Simulation summary

With PBEsol, we obtain for IrPd5Ni6 in Pmm2, #25 a net spin moment of 0.50 μB/atom.

Calculations on Si2Te3 in P-31m, #162 with HSE06 yield a DOS near E_F (about ±0.2 eV) of 0.317 states/eV per atom.

With SevenNet-l3i5 (machine-learned potential), we obtain for ZnTlN3O6 in R3, #146 a single-crystal elastic constant C44 of 7.25 GPa, a ν_H of 0.327, a polycrystalline P-wave velocity of 3.042 km s⁻¹, a transverse elastic wave velocity in the polycrystal of 1.543 km s⁻¹ and a θ_D^el of 216.2 K.

Calculations on Hf3Ta2C3N2 in I4/mmm, #139 with PBEsol yield a DOS near E_F (about ±0.2 eV) of 0.303 states/eV per atom, a shear modulus (VRH average) of 196.9 GPa, a VRH-averaged elastic modulus E of 483.2 GPa, a single-crystal elastic constant C11 of 548.7 GPa, a single-crystal elastic constant C12 of 234.1 GPa and a single-crystal elastic constant C13 of 119.0 GPa.

With HSE06, we obtain for TiVO4 in Pmn21 a maximum atom-resolved spin moment of 0.841 μ_B.

With LDA, we obtain for Ca2ZrO4 in I4/mmm a calculated direct band gap of 3.357 eV.

With MACE-MPA-0 (machine-learned potential), we obtain for CuSb2PtO6 in R3, #146 a volume of 14.2 Å^3/atom.

With r2SCAN, we obtain for TiTa3CN3 in P3m1, #156 a theoretical density of 12.49 g/cm³, a mean nearest-neighbor separation of 2.172 Å, an a-axis length of 3.040 Å, a unit-cell edge length c of 10.70 Å and a mean distance d_avg of the 6 nearest atoms from the Ta site of 2.215 Å.

With LDA, we obtain for NbWRu2Co2 in Imm2, #44 a DOS near E_F (about ±0.2 eV) of 1.549 states/eV per atom and a maximum atom-resolved spin moment of 0.001 μ_B.

With PBEsol, we obtain for Ga3VO7 in R3m, #160 a formation enthalpy of -2.08 eV atom⁻¹.

With r²SCAN+D3(BJ), we obtain for C6H16O4P2 in P-1, #2 a volume of 8.6 Å^3/atom. Experimentally, it has a volume of 9.21 Å³/atom (294 K, diffraction).

Calculations on CdPt2Al in P4/mmm, #123 with SevenNet-l3i5 (machine-learned potential) (remark: without LO-TO splitting) yield a highest-frequency Γ mode without LO–TO splitting of 341 cm⁻¹.

With PBEsol, we obtain for corundum-type In2O3 (under +2.25% shear between [0001] and [1-100]) (remark: doubtful: the differences between the cells may be largely numerical noise or rounding) an electron band mass of 0.15 m_0. Experiment gives unstrained In2O3 (Ia-3) an electron mass of 0.3 m_e (density-of-states).

Calculations on ScHfAs in P4/nmm, #129 (with the lattice vectors of ScHfSb) with HSE06 yield a DOS near E_F (about ±0.2 eV) of 0.576 states/eV per atom.

With PBEsol, we obtain for BaSrSTe in R3m, #160 a formation enthalpy of -1.94 eV atom⁻¹.

Calculations on Bi2O2S in Pnnm, #58 with PBEsol yield an electron band mass of 0.18 m_0.

Calculations on WS2 in P-6m2, #187 with HSE06+D3 yield a calculated direct band gap of 2.407 eV and a directionally averaged hole effective mass (harmonic mean) of 0.811 m_0. Experiment gives WS2 (P63/mmc) a smallest direct gap of 2.0 eV (300 K, A exciton transition energy, exciton binding not added). Experiment gives WS2 (single layer, P63/mmc) a hole mass of 0.4 m_e (monolayer, film, 110 K, ARPES).

With AM05+U, we obtain for NpCl3 in P63/m, #176 a volume of 25.5 Å^3/atom. Experimentally, it has a volume of 25.36 Å³/atom (diffraction).

Calculations on VSe2 in P-3m1, #164 (spin-unpolarized) with r²SCAN+D3(BJ) yield a volume of 19.7 Å^3/atom.

Calculations on L12 TiIr3 in Pm-3m, #221 with HSE06 yield a calculated band gap of 0.00 eV.

With PBEsol, we obtain for CsCl-type FeRh a single-crystal elastic constant C12 of 189.5 GPa, a single-crystal elastic constant C44 of 123.7 GPa, a maximum atom-resolved spin moment of 3.128 μ_B, a ν_H of 0.328, a polycrystalline P-wave velocity of 5.799 km s⁻¹ and a transverse elastic wave velocity in the polycrystal of 2.936 km s⁻¹. Measurements on it find an ordered moment of 3 μB (CsCl structure, for Fe, neutron scattering).

With PBEsol, we obtain for Zr2ZnAl in P4/mmm (remark: without LO-TO splitting) a highest-frequency Γ mode without LO–TO splitting of 293 cm⁻¹.

With PBEsol, we obtain for IrNi6Ag in P4/mmm, #123 a volume of 11.6 Å^3/atom.

With M06-2X, we obtain for SnWO5 in C2 (+3% uniaxial strain along [010]) a calculated direct band gap of 7.193 eV.